Calculated properties

1. BaNiPF in P4/nmm, +1.6% biaxial strain in the (001) plane, other dimensions held: DFT (PBEsol) (remark: without LO-TO splitting) highest phonon wavenumber at q = 0 (without LO–TO splitting) 321 cm^-1
2. ZnCd2Se3 in P3m1: DFT (PBEsol) (remark: without LO-TO splitting) highest phonon wavenumber at q = 0 (without LO–TO splitting) 229 cm^-1
3. GaAl4P2As3 in I-4m2: GFN1-xTB (tight binding) (remark: without LO-TO splitting) highest phonon wavenumber at q = 0 (without LO–TO splitting) 400 cm^-1
4. CuO in P42/mmc, -0.8% uniaxial strain along [100]: WC (remark: without LO-TO splitting) highest phonon wavenumber at q = 0 (without LO–TO splitting) 547 cm^-1 [lab value: unstrained CuO (monoclinic tenorite, C2/c): highest zone-centre phonon 633.5 cm⁻¹ (powder, in situ Raman)]
5. tetragonal AgHg2InSe4 in I-42m, #121, ε_biax = -3% in the (001) plane: DFT (r2SCAN) (remark: without LO-TO splitting) highest phonon wavenumber at q = 0 (without LO–TO splitting) 206 cm^-1
6. monoclinic MgCdZn2TeSe3 in Cm, #8, +0.75% shear deformation between [010] and [001]: DFT (r2SCAN) (remark: without LO-TO splitting) highest phonon wavenumber at q = 0 (without LO–TO splitting) 295 cm^-1
7. tetragonal SiSe2 (silicon diselenide) in I-42d, #122, ε_biax = +3.6% in the (001) plane: DFT (r2SCAN) (remark: without LO-TO splitting) highest phonon wavenumber at q = 0 (without LO–TO splitting) 448 cm^-1 [lab value: unstrained SiSe2 (bulk chain structure of edge-sharing tetrahedra, Ibam): highest zone-centre phonon 515 cm⁻¹ (Raman)]
8. orthorhombic ThTeF2 in Pmmn, #59: DFT (r2SCAN) (remark: without LO-TO splitting) highest phonon wavenumber at q = 0 (without LO–TO splitting) 385 cm^-1
9. tetragonal Co2PdPt5 in I4/mmm, #139, +2.4% [001] uniaxial strain, lateral dimensions fixed: DFT (PBEsol) (remark: without LO-TO splitting) highest phonon wavenumber at q = 0 (without LO–TO splitting) 229 cm^-1
10. rhombohedral As2Sb2S3Se3 in R3m, #160: HSE06+D3(BJ) (remark: without LO-TO splitting) highest phonon wavenumber at q = 0 (without LO–TO splitting) 312 cm^-1
11. orthorhombic Sn4SiGe3 in Pmm2, #25, +2.25% shear deformation between [001] and [100]: GFN1-xTB (tight binding) (remark: without LO-TO splitting) highest phonon wavenumber at q = 0 (without LO–TO splitting) 292 cm^-1
12. cubic CaTiO3 in Pm-3m: DFT (LDA) (remark: without LO-TO splitting) highest phonon wavenumber at q = 0 (without LO–TO splitting) 618 cm^-1
13. monoclinic HfZr2TiO8 in Pm, #6: DFT (PBEsol) (remark: without LO-TO splitting) highest phonon wavenumber at q = 0 (without LO–TO splitting) 960 cm^-1
14. alpha-lead dioxide, +1% [100] uniaxial strain: PET-OMAD-S+D3(BJ) (machine-learned potential) (remark: without LO-TO splitting) highest phonon wavenumber at q = 0 (without LO–TO splitting) 598 cm^-1 [lab value: unstrained PbO2 (P42/mnm): highest zone-centre phonon 653 cm⁻¹ (Raman)]
15. tetragonal TaVCu6Zn4 in I4/mmm, #139, +1.2% shear deformation between [110] and [001]: DFT (r2SCAN) (remark: without LO-TO splitting) highest phonon wavenumber at q = 0 (without LO–TO splitting) 280 cm^-1
16. rhombohedral In2N in R-3m, #166: DFT (PBEsol) (remark: without LO-TO splitting) highest phonon wavenumber at q = 0 (without LO–TO splitting) 285 cm^-1
17. trigonal CdHgSeTe in P3m1, #156: DFT (r2SCAN) (remark: without LO-TO splitting) highest phonon wavenumber at q = 0 (without LO–TO splitting) 170 cm^-1
18. orthorhombic In2Al2N3P in Pmm2, #25: hybrid DFT (HSE06) (remark: without LO-TO splitting) highest phonon wavenumber at q = 0 (without LO–TO splitting) 644 cm^-1
19. trigonal AcCuSeO6 in P312, #149, using the AcCuTeO6 cell parameters: DFT (r2SCAN) (remark: without LO-TO splitting) highest phonon wavenumber at q = 0 (without LO–TO splitting) 671 cm^-1
20. tetragonal K2HgF5 in P4/mmm, #123: DFT (PBEsol) (remark: without LO-TO splitting) highest phonon wavenumber at q = 0 (without LO–TO splitting) 480 cm^-1
21. cubic Cr3Si (trichromium silicide) in Pm-3n, #223: hybrid DFT (HSE06) (remark: without LO-TO splitting) highest phonon wavenumber at q = 0 (without LO–TO splitting) 440 cm^-1
22. rhombohedral Y2LuAlS6 in R3, #146: r2SCAN+D3(BJ) (remark: without LO-TO splitting) highest phonon wavenumber at q = 0 (without LO–TO splitting) 351 cm^-1
23. trigonal Ga2AlN3 in P3m1, #156, +3% [0001] uniaxial strain: DFT (PBEsol) (remark: without LO-TO splitting) highest phonon wavenumber at q = 0 (without LO–TO splitting) 710 cm^-1
24. orthorhombic TaV2 in Cmcm, #63: PET-OMAD-S (machine-learned potential) (remark: without LO-TO splitting) highest phonon wavenumber at q = 0 (without LO–TO splitting) 245 cm^-1